First-principles data

| compound | space group | system | method | remark | result | observed |
|---|---|---|---|---|---|---|
| Lu2Hf2O7 | C2/m | - | r2SCAN | - | mean electron mass 0.46 m_e | - |
| C3H9ClGe | P21/m | at 4 gigapascals | LDA | - | mean electron mass 1.24 m_e | - |
| Mn3Ni5 | Cmmm | uniaxial [010] strain of +2%, laterally clamped | MEAM (force field) | doubtful: it relaxed to a cell whose proportions differ from the given one's by over 8% | energy relative to the unstrained cell 3.068 meV/atom; uniaxial stress, positive in tension 4.225 GPa | - |
| rock-salt InP | Fm-3m | - | HSE06 | - | elastic constant C44 38.12 GPa; Poisson's ratio (Hill average) 0.278; longitudinal speed of sound in a polycrystal 5.002 km/s; transverse speed of sound in a polycrystal 2.774 km/s; elastic Debye temperature 335.8 K | InP (F-43m): Poisson's ratio = 0.36, Debye temperature = 322 K (referred to 0 K); InP (zincblende, F-43m): longitudinal speed of sound = 5.13 km/s (300 K), transverse speed of sound = 3.1 km/s (300 K) |
| Cu2CoHfSe4 | I-42m | - | LDA | - | density of states within about 0.2 eV of the Fermi level 0.584 states/eV per atom; spin polarisation near the Fermi level -97.39 %; largest spin moment on one atom 2.105 μB | - |
| KBiSn2O6 | R3 | - | r2SCAN | - | volume 13.6 Å³/atom | - |
| LuIn2 | P6/mmm | - | PBEsol+D3(BJ) | - | density of states within about 0.4 eV of the Fermi level 0.391 states/eV per atom | - |
| C26H10F4S4 | P21/c | at 2 gigapascals | PET-MAD-S 1.6+D3(BJ) (machine-learned potential) | without LO-TO splitting | top optical phonon 3255 cm-1 | - |
| Na3Ag3As2 | R-3m | at the lattice parameters of Na3Ag3Sb2 | GW (G0W0@r2SCAN) | - | onset of strong absorption (10 per μm) 1.725 eV; reflectance at 589 nm 41.12 %; refractive index at 589 nm 4.059; extinction coefficient at 589 nm 1.408; refractive index at 193 nm 1.013; extinction coefficient at 193 nm 1.551 | - |
| PtMoO4 | Pnc2 | - | PBEsol | doubtful: the average over energy may be far from the value at the Fermi level itself, and can even change the other way | density of states within about 0.4 eV of the Fermi level 0.394 states/eV per atom | - |
| PbZn4S3Te2 | I4/mmm | at the lattice parameters of PbCd4S3Te2 | PBEsol | - | density of states within about 0.2 eV of the Fermi level 0.226 states/eV per atom | - |
| MgMnMo2O8 | P2 | (010) plane strained biaxially by +1% | r2SCAN | - | calculated band gap 0.98 eV | - |
| AgMnInTe3 | Cm | two-up, one-down spin sequence | TASK | - | net moment 0.28 μB/atom | - |
| Ir3Fe3Pt | Cmcm | - | MACE-MPA-0 (machine-learned potential) | - | volume 13.8 Å³/atom | - |
| GaInS2 | R-3m | - | SCAN+rVV10 | - | energy of formation -0.53 eV/atom | - |
| ordered NiSe1.5S0.5 | C2/m | (010) plane strained biaxially by +1.5% | rev-vdW-DF2 | - | density of states within about 0.4 eV of the Fermi level 0.507 states/eV per atom; energy relative to the unstrained cell 2.861 meV/atom; mean in-plane stress, positive in tension 1.821 GPa | - |
| Ca3Cr2O7 | I4/mmm | - | PBEsol+SOC | not the ground state | net moment 0.33 μB/atom | - |
| Ca3IrO6 | Fm-3m | - | HSE06 | - | largest spin moment on one atom 1.743 μB | - |
| FePdNi | P-6m2 | - | HISS | - | net moment 1.46 μB/atom | - |
| La2GaO2 | I4/mmm | - | PBEsol | - | energy of formation -2.38 eV/atom | - |
| YVOSe2 | C2/m | spin-unpolarized | PBEsol | - | volume 16.8 Å³/atom | - |
| La2MnCuSi4 | Amm2 | - | PET-OMat-S (machine-learned potential) | - | energy of formation -0.57 eV/atom | - |
| TaN | P63/mmc | at 1.5 gigapascals | PBEsol | - | volume 10.5 Å³/atom | TaN (P63/mmc) at ambient pressure: volume = 9.89 Å³/atom (diffraction) |
| ordered ScSi0.25Ge0.75 | P-1 | P-1 ordering, 50% unlike pairs | LDA | - | calculated band gap 0.00 eV | - |